Calculated properties

TPSS gives MnFePtCo [No. 99] a magnetic moment of 2.21 μB/atom.
rSCAN predicts that wurtzite GaN [No. 186] (+0.5% equibiaxial strain in (0001)) has an energy relative to the unstrained cell of 0.718 meV/atom and a mean in-plane stress, positive in tension of 2.309 GPa.
Stillinger-Weber (force field) gives ordered ZnS0.5Se0.5 [No. 24] an energy relative to the P-4m2 order with 33% unlike pairs of 0.715 meV/atom.
PBE predicts that Ca2ZrSnO6 [No. 123] has a formation energy of -2.62 eV/atom.
PBEsol predicts that BaAl2HfO6 [P4/mmm] (at 1.5 GPa) has a volume of 10.2 Å³/atom.
Measurements on unstrained Mn3Ga (I4/mmm) find an ordered moment of 2 μB (powder, for Mn, neutron diffraction). PBEsol predicts that D03 Mn3Ga [Fm-3m] (on the lattice of Ru3Ga) has a density of states within about 0.2 eV of the Fermi level of 1.086 states/eV per atom, a mean Fermi velocity of 1.674 10⁵ m/s, a spin polarisation near the Fermi level of 56.08 % and a largest spin moment on one atom of 2.800 μB.
optB86b-vdW gives VWS4 [Cm] (remark: doubtful: it includes the strain energy of another functional's geometry) a formation energy of -1.01 eV/atom.
LDA predicts that Al2B4N5P [Cm] has a volume of 9.8 Å³/atom.
rSCAN predicts that Pt2ZnAg [No. 123] (remark: doubtful) has a mean Fermi velocity of 6.211 10⁵ m/s.
r2SCAN gives NbMo [No. 65] a density of 9.408 g/cm³, a mean distance to the nearest neighbour of 2.766 Å, a lattice constant a of 3.217 Å, a lattice constant b of 4.605 Å, a lattice constant c of 4.501 Å and a mean distance from the Nb site to its 14 nearest neighbours of 2.972 Å.
AM05 gives CaSrSn2O6 [No. 123] (at 1.5 gigapascals) (remark: doubtful) a hole mass (harmonic mean over directions) of 1.027 m_e.
PBE gives Cr5CuGe3 [No. 193] a volume of 13.2 Å³/atom.
optB88-vdW gives Pb2ZnSeTe2 [No. 156] (at 1.5 gigapascals) (remark: doubtful: the gap is so narrow that the bands may be crossed or inverted) a computed band gap of 0.07 eV.
HSE06@PBE predicts that SnGe2HfO8 [No. 35] has a computed smallest direct gap of 3.599 eV.
PBE gives Li2Fe2PAs [P4mm] (spins alternating (100) planes) a density of states within about 0.4 eV of the Fermi level of 0.555 states/eV per atom, a largest spin moment on one atom of 0.000 μB and an energy relative to the ferromagnetic start of 0.50 meV per Fe atom.
PBE gives Ru5Co3Al8 [No. 47] (remark: doubtful: it includes the strain energy of another functional's geometry) a formation energy of -0.60 eV/atom.